Within optB86b-vdW, BaMg2Pt (space group Cmcm) is found to have a calculated bandgap of 0.00 eV. Within r2SCAN0, CsNaZn2AsP (space group Pm, #6) (m/n superlattice, m = 2, n = 2) is found to have a calculated bandgap of 1.75 eV. Y3Sc3Zn2N2 (space group R-3m) (1 + 1 superlattice) was studied in rSCAN, where its calculated bandgap equals 0.00 eV. GdInO3 (space group P3m1) (1 + 1 superlattice) was studied in TASK, where its calculated bandgap equals 3.02 eV. Within HSE06 hybrid DFT, Ta2NiRh (space group Pmm2, #25) (m/n superlattice, m = 3, n = 3) is found to have a calculated bandgap of 0.00 eV. MoP (space group P6_3/mmc, #194) was studied in HSE06 hybrid DFT, where its calculated bandgap equals 0.00 eV. When MoP (P-6m2) is measured, the band gap is 0 eV (a metal, no gap). ZrSnS2TeSe (space group Pm, #6) (m/n superlattice, m = 2, n = 2) was studied in r2SCAN+D3(BJ), where its calculated bandgap equals 0.00 eV. Within HSE06 hybrid DFT, K2TaNbO6 (space group R3m) (2 + 2 superlattice) is found to have a calculated bandgap of 3.63 eV. Experimentally, KTa0.5Nb0.5O3 (alloy) has a band gap of 3.6 eV.